rev-vdW-DF2 predicts that BPS4 in I222 (+2.4% biaxial strain in the (001) plane) has a calculated electronic band gap of 1.80 eV. When unstrained BPS4 (alloy, Ibam) is measured, the band gap is 3.3 eV (UV-vis-NIR spectroscopy).
SCAN predicts that Si2CGe in P-4m2 (-1% biaxial strain in the (001) plane) has a calculated electronic band gap of 0.00 eV.
PBE0 predicts that ordered InP0.5As0.5 in Pmn21 has a calculated electronic band gap of 1.61 eV.
HSE06@PBE predicts that SnGe2Si3N8 in Pm (-3% uniaxial strain along [100], other dimensions held) has a calculated electronic band gap of 4.12 eV.
GW (G0W0 from LDA) gives NaMgF3 in Pm-3m a calculated electronic band gap of 10.55 eV.
LDA (VWN) predicts that Fe9CoPtPd in Pm has a calculated electronic band gap of 0.00 eV.
PBE+U predicts that Cu4NBr in P-43m has a calculated electronic band gap of 1.06 eV.
HSEsol predicts that GeO2 in P42/mnm (on the lattice of TiO2) has a calculated electronic band gap of 2.34 eV. Experimentally, unstrained GeO2 (rutile, P42/mnm) has a band gap of 4.68 eV (10 K, optical absorption).